formula & space group & case & method & result & expt. \\
\hline
ordered Sc$_{0.5}$Al$_{0.5}$N & No. 123 & (001) in-plane biaxial strain of +2% & PBE & calculated bandgap energy 0.8 eV & - \\
orthorhombic tridymite (SiO$_2$) & No. 20 & - & PBE & unit-cell parameter a 5.052 Å; unit-cell edge length b 8.920 Å; c-axis lattice parameter 8.396 Å; ρ 2.109 g/cm3; mean nearest-neighbor separation 1.620 Å & a = 5.034, b = 8.755, c = 8.212 Å (diffraction, on the paper's own axes), density 2.26 g/cm³ (α-tridymite, natural mineral) \\
MgCd$_2$ZnTe$_4$ & No. 156 & - & PBEsol & electron band mass 0.09 m_0 & - \\
NbVN$_2$ & No. 174 & - & PBEsol & volume 10 Å³ per atom & - \\